Cu4RbS3 in No. 123 (r2SCAN-optimized geometry) was studied in PBEsol, where its specific Sharvin conductance, (001) plane equals 0.0898 ×10¹⁵ S/m², its specific Sharvin conductance, (100) plane equals 0.307 ×10¹⁵ S/m², its specific Sharvin conductance, (110) plane equals 0.288 ×10¹⁵ S/m², its specific Sharvin conductance, (101) plane equals 0.292 ×10¹⁵ S/m² and its specific Sharvin conductance, (111) plane equals 0.281 ×10¹⁵ S/m². Within rev-vdW-DF2, the reaction N2H4* → NH2NH* + H* on Mo(110) precovered with 1.7 PhEt per nm² (1.75 nm² cell, PhEt: ethylbenzene) (remark: this method missed its lab check on clean surfaces' barriers; the search may have missed a lower arrangement of the layer; any barrier to entering the layer is left out) is found to have an ETS relative to the gas-phase reactant of -0.85 eV. Within ωB97M-V//PBE0-D3(BJ), gaseous PdCp2 (remark: a ground state's spin is unsure) is found to have a ground-state spin multiplicity (2S+1) of 3. Si:ZrO2 in the antipolar Pbca phase, 6.25 cation% Si (in-plane lattice fixed to the polar phase's (001) plane at -3% biaxial strain, most stable orientation of this phase, one Zr30Si2O64 special quasirandom structure) was studied in r2SCAN (remark: not checked against measurements), where its min(apc, bpc, cpc) equals 4.908 Å, its intermediate pseudocubic lattice parameter equals 5.168 Å and its largest of the three pseudocubic cell lengths equals 5.252 Å. The reaction SiH2Cl2(g) → SiH2Cl* + Cl* (dissociative adsorption) at the two atoms of one dimer (bare Ge and bare Ge) on chlorine-passivated (2×1) reconstruction of the germanium (001) surface, outside the reaction site (cell cross-section 2.56 nm² parallel to the surface) was studied in r2SCAN+rVV10 (remark: not checked against measurements), where its E_ads before reaction (negative = bound) equals -0.72 eV and its E_rxn (product vs. separated reactants) equals -1.43 eV. Within r2SCAN+rVV10, the etch step (*Si)SiF3 + HF(g) → *SiH + SiF4(g) (HF breaking the last Si-Si back bond; once the site has reacted with 2 F2) on Si(110), with one F on each top Si atom (1.25 nm² cell) (remark: this method missed its lab check on barriers; a higher saddle may lie on the way; a lower path may exist) is found to have an activation barrier relative to the adsorbed reactants of 1.79 eV, a transition-state energy relative to the separated reactants of 1.50 eV and an overall activation energy (maximum energy rise from any state to any later state, desorption included) of 1.79 eV. A C atom (bonded to H, O and 2 C; one of 3 alike) of intact adsorbed Al(OiPr)3 on α-cristobalite SiO2(101) with 4.9 single silanols per nm² (coverage 0.61 per nm²) was studied in r2SCAN ΔSCF on r2SCAN+rVV10 geometries (remark: its lab check passed, but had no case like this), where its C 1s core ionization energy (relative to the vacuum level of the surface with no adsorbate, calibrated using one experimental peak) equals 291.56 eV. an isolated pair of neutral Na and Xe atoms (lowest electronic state found, head-on collision, by centre-of-mass energy) was studied in scalar-relativistic LDA (remark: not checked against measurements; the basis may hold a barely bound electron too tightly), where its r_min at 3000 eV equals 0.3492 Å. Within r2SCAN on r2SCAN+rVV10 geometries, intact adsorbed ZnEt2 on β-Si3N4(0001) slab terminated by 6.0 NH2 and 6.0 NH per square nanometer of surface (areal coverage of 0.67 per square nanometer) is found to have an E_vac(with adsorbate) − E_vac(without adsorbate) of 0.71 eV. an isolated Ir adatom at an Mn-alloyed A-type step edge on Ir(111) (Mn in alternate edge sites) was studied in PBEsol (remark: the adatom is metastable, as it's lower once it enters or rearranges the surface; the added element's arrangement is assumed), where its minimum Ir distance at the step's foot equals 2.52 Å, its QTAIM charge at the foot of the step equals -0.20 e and its Hirshfeld spin moment, absolute value, at the step's foot equals 0.11 μB. Within B3LYP-D4/C-PCM with no outer waters, aqueous [MoO2(H2PO4)(OH)(H2O)2] (distorted octahedral, singlet, ligand bound by 1 phosphoryl O, protonated at phosphoryl O ×2; ligand, in any protonation state: phosphate) is found to have a harmonic wavenumber of the highest-frequency mode of 3796 cm^-1. Within LAK on r2SCAN geometries, a Ga atom (bonded to 4 O; 3.87 Å from the defect) at interstitial H (charge -1; as H on metal; nearest metals Ga at 1.6 Å, Ga at 2.4 Å, Zn at 2.4 Å, Ga at 2.8 Å and Zn at 2.9 Å) in amorphous In-Ga-Zn-O (In:Ga:Zn = 1:3:2) (remark: such values missed their lab check; a learned potential made the glass; usually not the lowest form at this charge; includes a lasting rearrangement of the glass) is found to have a gallium-71 quadrupolar coupling C_Q of 15.6 MHz. Within r2SCAN+rVV10//PBE0-D3(BJ), the gas-phase reaction SiH3OCH(CH3)2 → SiH3OCHCH3 + CH3 (remark: not checked against measurements) is found to have a ΔrH(298 K) of 327.8 kJ mol⁻¹. Within r2SCAN, a B vacancy in cubic boron arsenide in No. 216 (total magnetic moment 2 μB for q = -1 and 1 μB for q = -2) (remark: the spin is unsure; the carrier changes its orbital on the way; such barriers missed their lab check, and real ones can be far lower) is found to have a nonradiative electron capture barrier in the Marcus approximation, charge state -1 before capture of 0.51 eV. Within r2SCAN+rVV10, one Mo atom on free-standing monolayer 1H-MoS2 with Re in place of one Mo (saddle-point geometry for through-sheet diffusion) is found to have a shortest Mo–Re interatomic distance of 2.48 Å and a deformation energy, E_def, of the 2D sheet of 7.57 eV. the surface reaction CH2CN(a) → CH2(a) + CN(a) over Ni-terminated Ni2Si(100) (δ phase, axes b < a < c) was studied in optB88-vdW//rev-vdW-DF2 (remark: not checked against measurements), where its surface reaction energy ΔE, each adsorbate in its own cell equals 0.40 eV. Within r2SCAN on PBEsol geometries, vacancies created by randomly removing Si atoms in dihafnium silicide in No. 140 (defect-to-lattice-site ratio 6.2:100, corresponding to 19% of the silicon positions) is found to have an approximate Hf share of the projected DOS at the Fermi level of 96 % and an approximate Si share of the projected DOS at the Fermi level of 4 %. Within scalar-relativistic Hartree-Fock, the germanium–mercury neutral-atom pair in isolation (ΔE = E_pair − ΣE_atom, lowest electronic state identified) (remark: not checked against measurements) is found to have an interaction energy at a separation of 0.35 Å of 8840.9 eV, an interaction energy at a separation of 0.4 Å of 6078.4 eV, an interaction energy at a separation of 0.45 Å of 4298.6 eV, an interaction energy at a separation of 0.5 Å of 3076.0 eV, an interaction energy at a separation of 0.6 Å of 1617.0 eV and an interaction energy at a separation of 0.7 Å of 912.7 eV. An O vacancy (charge +1; the missing O was bonded to 4 Zn; nearest metals Zn at 1.9 Å, Zn at 2.0 Å, Zn at 2.8 Å, Zn at 2.9 Å and Zn at 3.2 Å) in amorphous In-Ga-Zn-O (In:Ga:Zn = 1:3:6) was studied in HSE06 on r2SCAN geometries (remark: not checked against measurements; a learned potential made the glass; this form is never the stable one in HSE06), where its standard deviation of the full EPR spectrum due to In, Ga and H hyperfine splittings equals 3.1 mT, its RMS field spread σB of the whole In, Ga and H EPR hyperfine pattern about its center of gravity (largest single-nucleus contribution excluded) equals 2.5 mT and its effective fraction of the ~150-atom cell over which the spin is delocalised (participation ratio) equals 0.043. Within LDA, monoclinic (P21/c) Hf0.5Zr0.5O2 with La on 3.12% of the cation sites and F on 1.56% of the anion sites (stress-free, one quasi-random Zr16Hf15LaO63F cell) (remark: not checked against measurements) is found to have a theoretical band gap (counting any defect levels) of 3.8 eV. Within ωB97M-V//ωB97X-D3(BJ), the gas-phase dissociative ionization e⁻ + GeCl → Ge + Cl⁺ + 2 e⁻ (remark: not checked against measurements; an atom's spin-orbit lowering may be too small) is found to have a 0 K thermochemical limit for the reaction of 17.06 eV. the gas-phase dissociative electron attachment e⁻ + In(MeCp)Me2 → In(MeCp)Me⁻ (rearranged) + CH3 was studied in B2GP-PLYP-D3(BJ)//ωB97X-D3(BJ) (remark: not checked against measurements), where its 0 K thermochemical limit for the reaction equals 0.65 eV. Within LAK on r2SCAN geometries, a Zn atom (bonded to 4 O; 3.71 Å from the defect) at an O vacancy (charge 0; the missing O was bonded to 1 In and 3 Zn; nearest metals Zn at 1.6 Å, Zn at 1.8 Å, In at 1.9 Å, Zn at 2.5 Å and Ga at 3.3 Å) in amorphous InGaZnO4 (remark: such values missed their lab check; a learned potential made the glass) is found to have a zinc-67 quadrupolar coupling C_Q of 22.6 MHz. an unsupported slab model of β-Ga2O3(-201) built from 6 cation layers of the C2/m crystal (indexed on a 12.2 × 3.0 × 5.8 Å cell, 2×1 cell, with 1 × (O replaced by 2 F) on each face per 45 Å² cell) was studied in PBEsol on r2SCAN+rVV10 geometries (remark: not checked against measurements), where its surface energy per unit area (mean of both faces, relative to the crystal and free HF and H2O at 0 K) equals 0.4 J/m2, its energy relative to the bulk β (C2/m) phase and free HF and H2O at 0 K equals 82.9 meV per cation, its E(products) − E(reactants) per O replaced by 2 F when the clean slab reacts with HF and liberates H2O equals -1.565 eV and its absolute electrostatic potential energy difference between the vacuum regions on either side of the slab equals 0.00 eV. wurtzite-type Al0.67Sc0.33N with gallium substituted on 16.7% of the cation sites (stress-free, Al24Sc16Ga8N48 SQS supercell, one configuration) was studied in PBEsol, where its basal-plane static dielectric constant at fixed strain equals 10.31 and its static dielectric constant parallel to c at constant strain, ε∥^S equals 13.91. Co at the (10-12)[1-210] symmetric tilt grain boundary in hcp Ru (substituting for Ru, 5.84 solute atoms per nm²) was studied in PBEsol + Landauer transport (remark: the same calculation in r2SCAN missed its lab check on pure metals' clean boundaries; what a magnetic solute adds depends strongly on the functional; the functionals differ on the solute's moment; may not be converged), where its spin-up channel area-specific resistance equals 0.943 fΩ m² and its RA of the spin-down channel alone equals 0.973 fΩ m². gaseous BMe2(StBu) was studied in PBE0-D3(BJ), where its d(B-C), centre to ligand equals 1.574 Å, its d(B-S), centre to ligand equals 1.785 Å, its central B atomic charge from intrinsic atomic orbitals equals 0.16 e and its Bader charge of the central B atom equals 1.91 e. An F atom (bonded to Hf of the surface; F-surface Hf 1.96 Å) of reacted NF3 (split into NO (with O from the slab, with no bond to the surface) and 3 × F (on Hf)) on clean monoclinic HfO2(-111) surface (areal coverage of 0.76 per square nanometer) was studied in HSE06 ΔSCF on r2SCAN+rVV10 geometries (remark: not checked against measurements; other products may be lower), where its F 1s core-level shift with respect to N-bound F in gaseous NF3 equals -5.67 eV. Experiment gives IrSi (Pnma) a work function of 5.08 eV (photoemission in UHV). an iridium monosilicide(201) slab in No. 62 (outer planes as cut: Si/Si/Ir/IrSi at depths of 0.0/0.4/0.7/0.9 Å, axes: 5.6 × 3.3 × 6.3 Å) was studied in RPBE//rev-vdW-DF2 (remark: not checked against measurements), where its work function φ equals 4.6 eV. the gas-phase dissociative electron attachment e⁻ + Al(CH2Ph)Cl2 → Al(CH2Ph)Cl⁻ + Cl was studied in PBE0-D3(BJ)//ωB97X-D3(BJ) (remark: not checked against measurements), where its 0 K thermochemical limit for the reaction equals 3.19 eV. the reaction CH3NCH2* → CH2NCH2* + H* on Si-terminated tetragonal WSi2(112) was studied in RPBE//rev-vdW-DF2, where its ETS relative to the gas-phase reactant equals -0.26 eV. Within PBEsol on r2SCAN+rVV10 geometries, C replacing N at the 180° (10-10) DW in wurtzite-phase AlN (IDB*-type inversion domain wall (zigzag), defect in the -1 charge state, areal defect density 1/93 Å⁻², flat-wall migration) (remark: not checked against measurements) is found to have an energy barrier for moving the defect-free domain wall over the same wall area of 2.868 eV.